First-principles data

Compound  Symmetry  Case  Functional  Remark  Result  experimental value
BaRhH  P4/mmm  -  r²SCAN+rVV10  -  E_form -0.36 eV atom⁻¹  -
BaSnS2  P21/c  -  r²SCAN+rVV10  -  m_h* along the heaviest direction 3.40 mₑ; energy separation to the next band at the valence band maximum 0.17 eV; smallest vertical gap to the next band up among states near the conduction band edge 0.00 eV; closest approach in energy of the top valence band to the next lower band around the VBM 0.00 eV  -
Ni7FeO8  Fm-3m  -  r²SCAN+U  -  E_form -1.25 eV atom⁻¹  -
CuCl (copper(I) chloride)  Fm-3m  -  r2SCAN meta-GGA  without LO-TO splitting  top zone-centre optical mode 40 cm⁻¹  CuCl (F-43m): highest zone-centre phonon = 173 cm⁻¹ (single crystal, 80 K, Raman)
KGeP  P63mc  start: r²SCAN  G0W0@r²SCAN  -  minimum direct band gap E_g (G0W0 on r2SCAN) 1.83 eV; E_g,dir − E_g (G0W0 on r2SCAN) 0.17 eV  -
beta-Si3N4  P63/m  -  HSE06 hybrid DFT  -  E_form -1.19 eV atom⁻¹  formation enthalpy = -828 kJ/mol (powder, 298.15 K, fluorine combustion calorimetry)
PdBiPo  P213  -  PBEsol with the coupling to phonons  -  Sommerfeld coefficient 4.44 mJ/(mol K²)  -
Heusler Cu2ZrIn  -  -  PBEsol with the coupling to phonons  -  Sommerfeld coefficient 4.17 mJ/(mol K²)  -
Sb3Te2S  P-3m1  -  r²SCAN+rVV10  -  net spin moment 0.00 Bohr magnetons per atom  -
Y3Ni  Cmcm  -  r2SCAN meta-GGA  -  net spin moment 0.29 Bohr magnetons per atom  -
NaSrAu2P2  P-3m1  -  DFT (PBEsol)  -  300 K nanowire resistivity for a square cross section 8 nm on a side 23.6 uOhm cm  -
AuCd  P-6m2  -  r2SCAN meta-GGA  -  net spin moment 0.00 Bohr magnetons per atom  -
BeSbAs  Pna21  -  r2SCAN meta-GGA  -  volume 22.8 Å^3/atom  -
BiO2  C2/c  -  G0W0 with spin-orbit coupling  -  calculated E_g 2.49 eV  optical gap = 2.0 eV (at an unstated temperature)
PtGeS  Pca21  -  DFT (PBEsol)  -  average fractional linewidth Γ/ω at T = 300 K from the phonon BTE with PBEsol force constants 0.2 %; smallest principal value of the PBEsol BTE lattice thermal conductivity tensor at 300 K 23.73 W/(m·K); lattice thermal conductivity anisotropy κ_max/κ_min at 300 K (PBEsol, BTE) 1.22; largest eigenvalue of the κ_l tensor at 300 K (Peierls–Boltzmann equation, DFT-PBEsol) 28.94 W/(m·K); thermal-conductivity-weighted median phonon mean free path Λ_50 at 300 K (Boltzmann transport, PBEsol) 161.6 nm; average lattice thermal conductivity of the isotopically pure crystal at 300 K (BTE, PBEsol) 27.74 W/(m·K)  -
ferroelectric rubidium dihydrogen phosphate  Fdd2  -  r²SCAN+rVV10  -  dn_avg/dP 12.53 10⁻³ per GPa; largest stress-optical coefficient 25.1 per TPa; largest longitudinal-mode acousto-optic figure of merit 6.71 10⁻¹⁵ s³/kg; maximum Brillouin figure of merit n⁷p²/(ρv) 145.8 10⁻⁹ m² s/kg  -